Task: estimate the r2SCAN+rVV10 result for Cu₄SnTe₄ in P1̄.
Answer: ΔEf -0.1 eV atom⁻¹

Q: What does HSE06, on r2SCAN+rVV10's cells give for tetragonal WO₃ in P4/ncc?
A: The HSE06 band gap change under 1% in-plane tensile strain is -107 meV.

Task: estimate the HSE06 hybrid DFT result for Nb₆BiSb in Pm3̄.
Answer: calculated electronic band gap 0.0 eV

Task: estimate the r2SCAN meta-GGA result for K₂Ba₃Ta₂Re₂O₁₃ in Cmcm.
Answer: bulk modulus B0 161 GPa

Task: estimate the r2SCAN meta-GGA result for Mn2CoRu5 in Pmm2.
Answer: stabilisation energy of non-collinear magnetic order with respect to the lowest-energy collinear order 30.0 meV per magnetic atom, frozen-geometry noncollinear (NCL) energy gain 35.7 meV per magnetic atom, energy gain of noncoplanar order over the lowest coplanar or collinear state 0.0 meV per magnetic atom, stabilization energy of the most stable spin configuration found, collinear or not, relative to the trial's own configuration 30.0 meV per magnetic atom, spin-spin angle θij of the nearest noncollinear pair 166 ° and net magnetisation per magnetic atom with non-collinear spins allowed 0.27 μB

Task: estimate the r2SCAN meta-GGA result for PbMg2O4 in Fd-3m.
Answer: bulk modulus B0 142 GPa

Task: estimate the r2SCAN+rVV10 result for In₄As₂S₃ in P3m1.
Answer: ΔEf -0.5 eV atom⁻¹

Q: What does r2SCAN meta-GGA give for Sr₂GeO₃ in Pbca?
A: The magnetic moment is 0.0 μ_B/atom.

Task: estimate the r2SCAN+U result for RuV2O5 in P-1.
Answer: largest local moment 1.30 μB, magnetization 0.29 T and E(lowest non-FM order) − E(FM) 16 meV per magnetic atom

Q: What does r2SCAN+rVV10 give for Ti₃CO₃ in C2/m?
A: The mass per unit volume is 4.59 g/cm3, the cohesive energy Ec is 7.02 eV atom⁻¹ and the density of states at the Fermi energy is 0.285 per eV per atom.

Task: estimate the r2SCAN meta-GGA result for B3 CaO.
Answer: magnetic moment 0.0 μ_B/atom

Task: estimate the r2SCAN+rVV10 result for AgCuSF₆ in P1.
Answer: mass per unit volume 4.44 g/cm3, energy relative to the most stable decomposition products 41 meV per atom and cohesive energy Ec 3.36 eV atom⁻¹

Task: estimate the r2SCAN+D4 result for TeS₂ in P2₁2₁2₁.
Answer: mass per unit volume 3.52 g/cm3 and energy relative to the most stable decomposition products 106 meV per atom

Task: estimate the r2SCAN meta-GGA result for Mg₂Zr₅O₁₂ in P1̄.
Answer: magnetic moment 0.0 μ_B/atom

Q: What does r2SCAN meta-GGA give for WMnB in Cmcm?
A: The ΔEf is -0.3 eV atom⁻¹.

Q: What does r2SCAN+rVV10 give for BiRh₃S₆ in P1̄?
A: The ΔEf is -0.6 eV atom⁻¹.

Q: What does r2SCAN meta-GGA give for NbN in P-62m?
A: The bulk modulus B0 is 300 GPa.
As measured, NbN (hexagonal epsilon, P63/mmc) has a bulk modulus of 373 GPa (ceramic, 300 K, ultrasonic measurements).

Q: What does r2SCAN+rVV10 give for TiSnO₄ in Cmmm?
A: The ΔEf is -2.6 eV atom⁻¹.

Q: What does r2SCAN meta-GGA give for Ru₂P in Fm3̄m?
A: The mass per unit volume is 9.25 g/cm3, the energy relative to the most stable decomposition products is 102 meV per atom, the cohesive energy Ec is 5.69 eV atom⁻¹ and the density of states at the Fermi energy is 1.20 per eV per atom.
Experimentally, Ru2P (Pnma) has a density of 9.855 g/cm³ (x-ray).

Task: estimate the an optimally tuned hybrid (PBE-based, with a spin-orbit correction) result for cubic GaAs.
Answer: calculated direct–fundamental bandgap difference (optimally tuned hybrid functional) 0.00 eV

Task: estimate the r2SCAN+rVV10 result for Sc3ZrRu2CuCd in C2/m.
Answer: shear modulus G 50.3 GPa and elastic modulus (E) 133 GPa

Task: estimate the r2SCAN meta-GGA result for InNbWN₄ in P3 (remark: the magnetic order is undecided).
Answer: magnetic moment 0.0 μ_B/atom

Q: What does r2SCAN meta-GGA give for Mn2Co3Ir in P3m1?
A: The shear modulus G is 64 GPa and the elastic modulus (E) is 171 GPa.

Task: estimate the r2SCAN meta-GGA result for Pt₃RhO₅ in P4₂/m.
Answer: ΔEf -0.6 eV atom⁻¹

Task: estimate the r2SCAN meta-GGA result for Ge3WN4 in Pmc21.
Answer: magnetic moment 0.0 μ_B/atom

Task: estimate the r2SCAN+rVV10 result for La2S3 in P-4m2.
Answer: mass per unit volume 4.77 g/cm3 and cohesive energy Ec 6.01 eV atom⁻¹
Experimentally, La2S3 (phase not stated) has a density of 4.93 g/cm³ and a cohesive energy of 6.04 eV per atom (heats of formation).

Task: estimate the HSE06 hybrid DFT result for Zr₂WN₄ in P1̄.
Answer: magnetic moment 0.0 μ_B/atom

Task: estimate the r2SCAN meta-GGA result for ScNb2Pd in P4mm.
Answer: mean atomic volume 18 Å3/atom

Q: What does r2SCAN+rVV10 give for NbMoMn₃P₅ in P6̄m2?
A: The mass per unit volume is 5.99 g/cm3, the energy relative to the most stable decomposition products is 19 meV per atom, the cohesive energy Ec is 4.80 eV atom⁻¹ and the density of states at the Fermi energy is 0.44 per eV per atom.

Task: estimate the r2SCAN meta-GGA result for ZnGa₂S₄ in R3m.
Answer: bulk modulus B0 45 GPa

Q: What does r2SCAN+rVV10 give for the (110) surface plane of antifluorite Rb₂Te?
A: The surface energy γ is 0.2 J m-2.

Q: What does r2SCAN+rVV10 give for Sn₄As₂Se in R3̄m?
A: The mean atomic volume is 26 Å3/atom.